First-principles data

## Hf$_{3}$Si$_{3}$N$_{8}$ (space group R3, #146), uniaxial strain ε = +2.25% along [0001]
HSE06@PBE results
calculated band gap: 4.00 eV

## MgZnSSe (space group P3m1), +1% biaxial strain in the (0001) plane
MACE-MPA-0 (machine-learned potential) results
E$_{strained}$ − E$_{unstrained}$: 1.483 meV/atom
half-trace of the in-plane stress tensor (compression negative): 0.995 GPa

## ordered MgSn$_{0.5}$Ge$_{0.5}$O$_{3}$ (space group R3, #146), +1% (0001) biaxial strain
PBE results
harmonic average of the effective mass of holes over crystal directions: 2.041 mₑ
E$_{strained}$ − E$_{unstrained}$: 2.294 meV/atom
half-trace of the in-plane stress tensor (compression negative): 3.650 GPa

## HfSe$_{2}$ (space group P6$_{3}$/mmc, #194)
optB88-vdW results
cell volume per atom: 25.6 Å3/atom

## L11 PtCu (space group R$\bar{3}$m, #166), [0001] axis strained by +2%, remaining dimensions unchanged
PBE results
average nearest-neighbor distance: 2.712 angstrom
distance from copper to the closest atom in its first coordination shell: 2.712 angstrom
distance from Cu to its farthest first-shell neighbor: 2.741 angstrom

## GeBeSeTe (space group P$\bar{6}$m2, #187)
rev-vdW-DF2 results
cell volume per atom: 26.7 Å3/atom

## ordered W$_{0.5}$Mo$_{0.5}$N (space group P3m1, #156), +0.75% (0001) biaxial strain
PBE results
remark: doubtful
E$_{strained}$ − E$_{unstrained}$: 2.071 meV/atom

## Ba$_{2}$ZnN$_{2}$ (space group I4/mmm, #139), -3% (100) biaxial strain, out-of-plane dimension fixed
MACE-MPA-0 (machine-learned potential) results
E$_{strained}$ − E$_{unstrained}$: 18.57 meV/atom
half-trace of the in-plane stress tensor (compression negative): -4.654 GPa

## GdFeO3-type LaVO$_{3}$, +0.5% (001) biaxial strain
PBE results
distance from O to its farthest first-shell neighbor: 2.028 angstrom
out-of-plane strain normal to (001): -0.487 %

## Mn$_{6}$IrAu (space group P$\bar{6}$m2, #187)
MACE-MPA-0 (machine-learned potential) results
cell volume per atom: 12.8 Å3/atom

## ordered Ta$_{0.5}$Nb$_{0.5}$Sb (space group Imm2, #44)
MACE-MPA-0+D3(BJ) (machine-learned potential) results
bulk modulus: 163 GPa

## TiWO$_{5}$ (space group I4mm, #107), pressurized to 20 GPa
r2SCAN+rVV10 results
cell volume per atom: 14.2 Å3/atom

## ordered CsZnCl$_{1.5}$Br$_{1.5}$ (space group P$\bar{6}$m2, #187), +1.2% (10$\bar{1}$0) biaxial strain
PBE results
remark: doubtful
harmonic average of the effective mass of holes over crystal directions: 1.108 mₑ

## CrN (space group P$\bar{6}$m2, #187)
PBEsol results
ρ: 7.025 g/cc
average nearest-neighbor distance: 1.997 angstrom
a-axis lattice constant: 2.647 angstrom
lattice constant c: 2.570 angstrom
average distance from the Cr site to its 6 nearest neighbors: 1.997 angstrom
experiment: CrN (fcc, Fm-3m): density = 6.12 g/cm³

## BaNi$_{2}$GaSi (space group I4mm, #107)
PET-OMat-S (machine-learned potential) results
cell volume per atom: 20.1 Å3/atom

## InGaN2 (space group Cm), +1% uniaxial strain along [001]
HSE06@PBE results
calculated smallest direct gap: 1.459 eV
experiment: In0.5Ga0.5N (alloy, wurtzite, P63mc): band gap = 1.75 eV (film, 295 K, optical absorption)

## CoNiO$_{4}$, 2D form
rVV10+U results
magnetic moment: 0.17 μB/atom

## ordered BaZr$_{0.5}$Ti$_{0.5}$O$_{3}$ (space group Fm$\bar{3}$m, #225)
GW (G0W0@PBE) results
calculated band gap: 3.92 eV
experiment: BaZr0.5Ti0.5O3 (alloy, Pm-3m): band gap = 3.3 eV (diffuse reflectance)

## ScGaAl$_{2}$S$_{6}$ (space group R3, #146)
PBEsol results
ΔH$_{f}$: -1.14 eV per atom

## rutile FeF2 (space group P42/mnm)
r2SCAN+rVV10 results
magnetic moment: 0.00 μB/atom
experiment: FeF2 (amorphous): saturation moment per atom = 1.3 μB (film, approximate; saturated at high field, below 21 K, magnetization)

## CsRbFCl (space group P4mm, #99)
vdW-DF-cx results
bulk modulus: 17 GPa

## ordered GeS$_{0.5}$Te$_{0.25}$Se$_{0.25}$ (space group Pm, #6)
GW (G0W0@PBEsol) results
calculated smallest direct gap: 1.119 eV

## Sr$_{2}$BiNbO$_{6}$ (space group I4/m, #87), pressurized to 2.5 GPa
PBEsol results
cell volume per atom: 14.3 Å3/atom

## CuSe (space group P4/nmm, #129)
rev-vdW-DF2 results
remark: doubtful
cell volume per atom: 18.9 Å3/atom
experiment: CuSe (P63/mmc): volume = 19.31 Å³/atom (diffraction)

## VOCl, sheet
vdW-DF-C09 results
work function φ: 5.29 eV

## ordered Mg$_{0.75}$Zn$_{0.25}$Se (space group Cmmm, #65)
SevenNet-0 (machine-learned potential) results
cell volume per atom: 20.6 Å3/atom

## MnSiS3, sheet
rev-vdW-DF2 results
ΔH$_{f}$: -0.53 eV per atom

## gamma-PtBi$_{2}$, +1.2% (0001) biaxial strain
PET-MAD-S 1.6 (machine-learned potential) results
E$_{strained}$ − E$_{unstrained}$: 1.489 meV/atom
half-trace of the in-plane stress tensor (compression negative): 0.693 GPa

## Sb₂SSeTe (space group R3m, #160)
PBE+D3(BJ) results
remark: doubtful
ε$_{s}$: 119.5

## Cs$_{2}$AuBr$_{4}$ (space group I4/mmm, #139)
PBEsol results
N(E) within ~0.2 eV of E$_{F}$: 0.344 states/eV per atom

## In$_{2}$AlP$_{2}$Sb (space group I$\bar{4}$m2, #119), +1.5% (001) biaxial strain, out-of-plane dimension fixed
HSE06@PBE results
calculated smallest direct gap: 0.753 eV

## GeSiO4 (space group P-6m2)
RPBE results
calculated smallest direct gap: 4.478 eV